Simulation summary

## TaSiC2 (space group P3m1)
PET-OMat-S (machine-learned potential) results
volume: 12 Å³/atom

## CrIn2O4 (space group Fd-3m)
MACE-MPA-0 (machine-learned potential) results
remark: not the ground state
volume: 14 Å³/atom

## hcp Cu (space group P6$_3$/mmc)
DFT (LDA) results
volume: 11 Å³/atom
measured: Cu (Fm-3m): volume = 11.81 Å³/atom (diffraction)

## cubic ZrBaO$_3$ (space group Pm$\bar{3}$m), -2.4% uniaxial strain along [001]
DFT-PBEsol results
volume: 15 Å³/atom
measured: unstrained ZrBaO3 (Pm-3m): volume = 14.73 Å³/atom (diffraction)

## AlInO$_3$ (space group R3c)
DFT-PBEsol results
volume: 10 Å³/atom

## ordered MgTe$_{0.75}$Se$_{0.25}$ (space group P$\bar{4}$3m)
DFT-PBE results
volume: 32 Å³/atom

## Mo$_2$W$_5$Ta (space group Pm), +2% biaxial strain in the (010) plane
EAM (force field) results
volume: 16 Å³/atom

## ordered Sn$_{0.4}$Si$_{0.6}$ (space group Cm), +2% biaxial strain in the (001) plane
SevenNet-0 (machine-learned potential) results
volume: 26 Å³/atom

## ordered CuS$_{0.5}$Te$_{0.5}$ (space group P3m1)
DFT-PBEsol results
volume: 20 Å³/atom

## SnSi$_5$C$_6$ (space group P3m1), -1% uniaxial strain along [1-100]
DFT-PBEsol results
volume: 11 Å³/atom

## Ga$_3$PAs$_2$ (space group Cm), -1.2% uniaxial strain along [001]
SevenNet-l3i5 (machine-learned potential) results
volume: 23 Å³/atom

## TlCr$_3$B$_4$ (space group Pmmm)
PET-OMat-S (machine-learned potential) results
volume: 10 Å³/atom